Computed values

crystal, symmetry, system, measured, method, remark, result
Sb2Se2Te, R3m, -, volume = 28.79 Å³/atom (diffraction), PBE+D3(BJ), -, volume per atom 27.9 Å3/atom
BaCaNb2O6, P4/mmm, -, -, PBE, -, average DOS within approximately ±0.2 eV of the Fermi level 0.249 states/eV per atom
CuFeNi6, Cmmm, -, -, SevenNet-0 (machine-learned potential), -, G_VRH 51.54 GPa; E_VRH 141.1 GPa
KCdSb, P63mc, -, -, PBEsol, -, volume per atom 38.4 Å3/atom
rock-salt CHf, -, -, "Poisson's ratio = 0.18 (298 K), Debye temperature = 461 K (NaCl type, 298 K, diffraction, X-ray Debye-Waller factors)", WC, -, νH 0.201; longitudinal sound speed in the polycrystalline material 6.307 km/s; polycrystalline transverse sound velocity 3.857 km/s; Debye temperature derived from elastic moduli 549.0 K
NW2, I41/amd, -, -, SCAN, -, theoretical band gap 0.00 eV
KLiO6Ta2, R3, -, -, PBE, -, theoretical Eg (direct) 2.960 eV
Br4CdHg, P-4m2, -, -, HSEsol, -, theoretical band gap 2.72 eV
MgNaO4V, Cmcm, -, -, PBE+U, -, "theoretical gap between occupied and unoccupied bands at the sampled k-points (may overestimate the band gap, reported as 0 below 0.1 eV) 3.63 eV"
FeO3Y, Pm-3m, -, -, PBE+U, -, magnetization M 1.00 μB/atom
Hg3La, Pm-3m, -, -, r2SCAN, without LO-TO splitting, highest optical phonon frequency at Γ 94 cm-1
InO3Sc, P63/mmc, -, -, MACE-MPA-0 (machine-learned potential), -, compression modulus 141 GPa
ReLi2Cl6, R-3, -, -, r²SCAN+rVV10, not the ground state, theoretical density 3.607 g/cm³; mean nearest-neighbor separation 2.387 Å; unit-cell parameter a 6.219 Å; c-axis length 17.02 Å; avg. NN distance at the Li site (3 neighbors) 2.473 Å
Ta2O5, Cm, +1.5% shear strain between [100] and [010], -, PBEsol, -, electron band mass 2.38 m₀
zinc-blende InP, F-43m, -, "density = 4.78 g/cm³ (zincblende), a = 5.86 Å (cubic)", PBE, -, theoretical density 4.579 g/cm³; mean nearest-neighbor separation 2.580 Å; unit-cell parameter a 5.958 Å; avg. NN distance at the In site (4 neighbors) 2.580 Å
C5Si3Ti2, P3m1, at 2 GPa, -, PBE, -, hole effective mass mh* harmonically averaged over directions 1.782 m₀
CNTiV, R3m, -0.5% uniaxial deformation along [0001], -, LDA, -, average DOS within approximately ±0.2 eV of the Fermi level 0.402 states/eV per atom; mean Fermi velocity ⟨vF⟩ 4.499 10⁵ m/s; energy difference ΔE with respect to the unstrained lattice 0.362 meV/atom; uniaxial tensile stress (negative in compression) -2.500 GPa
ZnSe, P4/nmm, "+3% biaxial strain in the (001) plane, other dimensions held", "unstrained ZnSe (cubic, F-43m): band gap = 2.6 eV", HSE06+D3(BJ), -, theoretical Eg (direct) 2.308 eV
PbSb2Te4, I-4m2, -, -, LDA, -, theoretical band gap 0.00 eV
CaI8Pb3, -, "isolated sheet, both in-plane lattice constants changed by +1.5%", -, PBE, -, mean nearest-neighbor separation 3.225 Å; height difference Δz between the highest and lowest atoms 3.663 Å; shortest Pb–X distance (X in the first shell) 3.283 Å; maximum first-shell bond length around lead 3.285 Å
Ga2SeS, P-6m2, -, -, PBE+D3(BJ), -, mean nearest-neighbor separation 2.407 Å; unit-cell parameter a 3.682 Å; avg. NN distance at the Ga site (4 neighbors) 2.418 Å
AuAl5S8, F-43m, -, -, PBE0, -, theoretical band gap 2.75 eV
As2PbSn, -, isolated sheet, -, rSCAN, doubtful, VBM depth below vacuum 4.55 eV
CSSn2, P63/mmc, -, -, PET-OMAD-S (machine-learned potential), -, compression modulus 91 GPa